Calculated properties

AcCeF6 (space group No. 11) by r²SCAN+rVV10 → V/N 14.3 Å³ per atom
KLiPbO2 (space group C2/m) by HSE06+D3 → V/N 16.5 Å³ per atom
NaSnF3 (sodium trifluorostannate) (space group No. 186) by HSE06+D3 → V/N 17.4 Å³ per atom
CaH3N (space group No. 62) by r²SCAN → V/N 12.0 Å³ per atom
CrNa2O3 (space group No. 70) by r²SCAN+U+rVV10 → V/N 10.2 Å³ per atom
Br7Cr3Te (space group No. 156) by r²SCAN+U → V/N 28.5 Å³ per atom
MgVO3 (space group Cmcm) by r²SCAN+U → V/N 13.9 Å³ per atom [experiment: MgVO3 (Cmmm): volume 13.88 Å³/atom (diffraction)]
Li2TaNbO4 (space group I-4m2) by r²SCAN → V/N 9.2 Å³ per atom
Ag2Cs12S5 (space group No. 2) by GGA-PBE → V/N 53.4 Å³ per atom
FeO8ScTa2 (space group No. 10) by r²SCAN+U → V/N 11.5 Å³ per atom
CrLi4N4Ni (space group No. 13) by r²SCAN → V/N 10.4 Å³ per atom
F7K2W (space group No. 20) by r²SCAN+U → V/N 19.0 Å³ per atom